1. Ga2SbAs (Cmmm): PBEsol volume 27 Å³ per atom
2. Y2TeS (P6_3/mmc): BEEF-vdW density of states within about 0.2 eV of the Fermi level 0.296 states/eV per atom
3. VAs (I41md): r2SCAN volume 15 Å³ per atom
4. Sr2AlNbO6 (P4/mmm), -1% uniaxial strain along [001]: HSE12 computed smallest direct gap 2.876 eV
5. silica (SiO2) (P6_322), uniaxial strain ∥ [0001]: -2.4%, transverse dimensions constant: TASK mean electron mass 0.59 electron masses [lab value: SiO2 (amorphous): electron mass 0.5 m_e (film, tunnelling effective mass, thermally grown thin oxide, Fowler-Nordheim tunnelling)]
6. K3TaSeTe3 (R3m), uniaxial strain ∥ [0001]: +1%, transverse dimensions constant: revM11 computed smallest direct gap 6.275 eV
7. LaAgW2O8 (I-4), +1.5% uniaxial strain along [110], other dimensions held: MACE-MPA-0 (machine-learned potential) energy relative to the unstrained cell 1.021 meV/atom, uniaxial stress, positive in tension 1.472 GPa
8. Mn2Co3NiAu2N (Fmm2), -2.25% (001) biaxial strain: PBEsol volume 11 Å³ per atom
9. Nb8Sn3AuC4 (Imm2): SG4 density of states within about 0.4 eV of the Fermi level 0.507 states/eV per atom
10. InSbP2O8 (C2/m): PBEsol median energy of the optical transitions 8.016 eV
11. Pd2CdIn5 (Amm2), at 1 GPa: r2SCAN volume 21 Å³ per atom
12. PbZnS2O8 (P-3): HSE06 energy of formation -1.6 eV per atom
13. TiZrN2 (C2/m): PET-OMAD-S (machine-learned potential) volume 11 Å³ per atom
14. CdS (R-3m): HSE06+D3 density 4.730 g/cm³, mean distance to the nearest neighbour 2.506 Å, lattice constant a 4.281 Å, lattice constant c 19.18 Å, mean distance from the S site to its 4 nearest neighbours 2.576 Å [lab value: CdS (P63mc): density 4.87 g/cm³]
15. CoAg2Al2 (R3m), spins ferromagnetic: PBEsol density of states within about 0.4 eV of the Fermi level 0.615 states/eV per atom, spin polarisation near the Fermi level -31.36 %, largest spin moment on one atom 0.970 μB
16. Sr3MnN3 (P63/m), -1% biaxial strain in the (0001) plane: r2SCAN lattice constant a 7.592 Å, lattice constant c 5.294 Å, density 4.521 g/cm³, mean distance to the nearest neighbour 2.122 Å, shortest distance from Sr to its first shell of neighbours 2.632 Å, longest distance from Sr to its first shell of neighbours 2.784 Å [lab value: unstrained Sr3MnN3 (P63/m): a = 7.642 Å]
17. TaWIrNi5 (Amm2): HSE06 computed band gap 0.0 eV
18. C14H24CoN2O15As4 (C2/c): r2SCAN+rVV10 (remark: doubtful) lattice constant a 17.76 Å, lattice constant b 17.85 Å, lattice constant c 7.552 Å
19. Pb3Si3N8 (P-6): MS1 volume 14 Å³ per atom
20. Lu2Br5 (P21/m), -1.5% uniaxial strain along [010]: r2SCAN+D3(BJ) lattice constant a 7.982 Å, lattice constant b 3.749 Å, lattice constant c 13.10 Å, density 6.351 g/cm³, mean distance to the nearest neighbour 2.793 Å, shortest distance from Lu to its first shell of neighbours 2.748 Å
21. Ba2IrRhSb2F2 (P-4m2): rev-vdW-DF2 density of states within about 0.2 eV of the Fermi level 0.554 states/eV per atom
22. WMoS3Te, two-dimensional (2D) nanosheet, in-plane strain: +0.8%, biaxial: optB88-vdW (remark: doubtful) ionization potential 6.0 eV
23. C6H6N2O2Te (P-1), at 2 GPa: mBEEF (remark: doubtful) hole mass (harmonic mean over directions) 1.956 m_e
24. InAs (P-6m2): HSE06 computed band gap 0.0 eV [lab value: InAs (F-43m): band gap 0.35 eV (bulk)]